[r²SCAN] Sr3Al2Ge4 [No. 12]: lattice constant a = 12.70 Å, lattice constant b = 4.184 Å, lattice constant c = 8.872 Å, density = 4.565 g/cm³, mean distance to the nearest neighbour = 2.752 Å, β of the conventional cell = 110.4 °
[r2SCAN+rVV10] Sc3AlN2 [P63/mmc], B substituting for N, 1 in 16 (remark: doubtful: it includes the strain energy of another functional's geometry): substitution energy = 5.02 eV
[GGA-PBEsol] lithium aluminate [No. 160]: volume = 10.1 Å³/atom; vs experimental value: LiAlO2 (P41212): volume = 10.43 Å³/atom (345 K, diffraction)
[r²SCAN] YZnSbO(100) surface [No. 129], 8.1 Å film: mean distance to the nearest neighbour = 2.375 Å, distance between the film's outermost nuclei = 6.609 Å, shortest distance between two atoms = 2.098 Å